Computed values

## ferroelectric LiNbO3 [R3c]
LDA (VWN) results
theoretical E_g (direct): 3.590 eV
experimental value: smallest direct gap 4.12 eV (optical absorption)

## rutile SnO2 [#136]
LDA results
theoretical E_g (direct): 0.596 eV
experimental value: band gap 3.5 eV (rutile)

## InAlP2 [R3m], -1.2% uniaxial strain along [11-20]
r²SCAN results
theoretical E_g (direct): 1.874 eV
experimental value: Al0.5In0.5P (alloy, F-43m): smallest direct gap 2.69 eV (film, 5 K)

## YLuAl2O6 [#121], P = 20 GPa
PBE0@PBE results
theoretical E_g (direct): 6.364 eV

## WMo3S8 [Pmm2], +3% biaxial strain in the (010) plane
GFN1-xTB (tight binding) results
remark: doubtful: it relaxed to a cell whose proportions differ from the given one's by over 8%
theoretical E_g (direct): 0.947 eV

## ZnCr2O2Se2 [Cm], spins alternating (010) planes
PBE0 results
remark: doubtful: the step to a band edge, which was taken from another method's bands, may not hold here
theoretical E_g (direct): 2.340 eV

## SnSSe, atomically thin sheet, biaxially strained in plane by +1%
HSE06 results
theoretical E_g (direct): 2.197 eV

## PbSbS2Br [#12]
r2SCAN+rVV10 results
theoretical E_g (direct): 1.628 eV